PET-MAD-S 1.6 (machine-learned potential) run on Al₅As₃Se₃ (space group Pmm2) finished: volume = 24.1 Å^3/atom
r2SCAN run on Sr₂CrWO₆ (space group I4/m) finished: volume = 12.0 Å^3/atom
SevenNet-l3i5 (machine-learned potential) run on MnFeInGa (space group Pmmm), -3% biaxial strain in the (010) plane (remark: doubtful: it relaxed to a cell whose proportions differ from the given one's by over 8%) finished: volume = 14.7 Å^3/atom
HSE06 run on V₅Ni (space group P2/m), +1.5% biaxial strain in the (001) plane finished: volume = 12.6 Å^3/atom
GFN1-xTB (tight binding) run on ZrMoSe₄ (space group P6̄m2) (remark: doubtful: it relaxed to a cell whose proportions differ from the given one's by over 8%) finished: volume = 22.0 Å^3/atom
HSE06 run on Ag₂Mg₂In₂TeSe₅ (space group P1) finished: volume = 28.7 Å^3/atom
PBEsol run on V₄SiC₂P (space group P6̄m2) finished: volume = 10.9 Å^3/atom
PBEsol run on ScAg₃As₂O₈ (space group C2/m), +2% uniaxial strain along [010] finished: volume = 13.3 Å^3/atom
vdW-DF3-opt2 run on SiP (space group R3m), at 2 GPa finished: volume = 19.3 Å^3/atom [measured: SiP (Cmc21) at ambient pressure: volume 20.64 Å³/atom (293 K, diffraction)]
r2SCAN run on ScVO₄ (space group P2/c), at 3 GPa finished: volume = 10.0 Å^3/atom [measured: ScVO4 (I41/amd) at ambient pressure: volume 11.72 Å³/atom (diffraction)]
r2SCAN run on BaMg₂O₃ (space group Immm), -2.25% biaxial strain in the (010) plane finished: volume = 12.8 Å^3/atom
PBEsol run on TaAl (space group P2₁/m) finished: volume = 16.4 Å^3/atom